First-principles data

At the HSE06+D3(BJ) level, Sn₄S₅Se₃ (P3m1) shows a calculated band gap of 1.5 eV. As measured, SnS1.25Se0.75 (alloy, P-3m1) has an optical gap of 1.71 eV (300 K, piezoreflectance).